PBE+D4 predicts that wurtzite mercuric selenide (space group P63mc, No. 186) (remark: doubtful: it includes the strain energy of another functional's geometry) has a ΔH_f of -0.14 eV per atom. As measured, HgSe (sphalerite, F-43m) has a formation enthalpy of -58.6 kJ/mol, or -0.304 eV/atom.
DFT-LDA predicts that orthorhombic Co3Pd intermetallic (space group Imm2, No. 44) (ferromagnetically ordered) (remark: doubtful: it includes the strain energy of another functional's geometry) has a ΔH_f of 0.10 eV per atom.
PET-OMat-S (machine-learned potential) gives alpha-CsPbI3 (space group Pm-3m) a ΔH_f of -1.14 eV per atom. When CsPbI3 (Pnma) is measured, the formation enthalpy is -538.9 kJ/mol (solution calorimetry in DMSO).
DFT-LDA predicts that hexagonal vanadium molybdenum arsenide VMoAs2 (space group P-6m2, No. 187) (remark: doubtful: it includes the strain energy of another functional's geometry) has a ΔH_f of -0.14 eV per atom.